Simulation summary

| Formula | Space group | System | experimental value | Method | Remark | Result |
|---|---|---|---|---|---|---|
| NiCuAl2 | P4mm | - | - | DFT (LDA) | doubtful: it includes the strain energy of another functional's geometry | formation energy -0.34 eV/atom |
| monoclinic As₄CoMn | P2/m | (001) plane strained biaxially by -2% | - | DFT-PBEsol | - | cell volume per atom 14.5 A^3/atom |
| fluorite-type Al₂Pt | - | ε_biax = +2% in the (001) plane, all other strains zero | - | MACE-MPA-0 (machine-learned potential) | - | E_strained − E_unstrained 10.34 meV per atom; average of the two in-plane principal stresses (tension taken as positive) 4.553 GPa |
| In2O3 | Pnma | - | In2O3 (R-3c): volume 12.61 Å³/atom (diffraction) | DFT-PBE | - | cell volume per atom 12.8 A^3/atom |
| orthorhombic ordered Hf₀.₂₅Zr₀.₂₅Ti₀.₅S₂ | Cmm2 | - | - | DFT (r2SCAN) | - | calculated VBM–CBM gap 0.34 eV |
| RbK5Cl6 | C2/m | +1.5% biaxial strain in the (100) plane | - | DFT-PBEsol | - | maximum first-shell Cl–neighbour separation r_max 3.230 Å; lattice strain perpendicular to the (100) planes -1.629 % |
| tetragonal Ag₂BCuN₂ | I4/mmm | - | - | rSCAN | - | D(E) averaged from about 0.2 eV below to about 0.2 eV above EF 0.351 states/eV per atom |
| GaAlAsSb | R3m | - | - | PET-OMAD-S (machine-learned potential) | - | frequency of the lowest Γ-point optical mode (negative values denote imaginary frequencies) 52.44 cm-1 |
| orthorhombic GeSiSn | Pmm2 | uniaxial ε_[001] = +1.5%, ε⊥ = 0 | - | GFN1-xTB (tight binding) | - | E_strained − E_unstrained 1.704 meV per atom; axial stress under uniaxial loading (tensile positive) 1.336 GPa |
| orthorhombic ordered Ge₀.₃₇₅Si₀.₆₂₅ | Cmm2 | - | - | GW (G0W0@PBE) | - | calculated VBM–CBM gap 0.81 eV |
| monoclinic O₃S₃Sc₄ | P2/m | pressurized to 8 GPa | - | r2SCAN+D3(BJ) | - | cell volume per atom 14.5 A^3/atom |
| monoclinic CrO₅SiSr | C2/c | - | - | DFT (r2SCAN) | - | max. atomic spin moment ms 2.190 μ_B |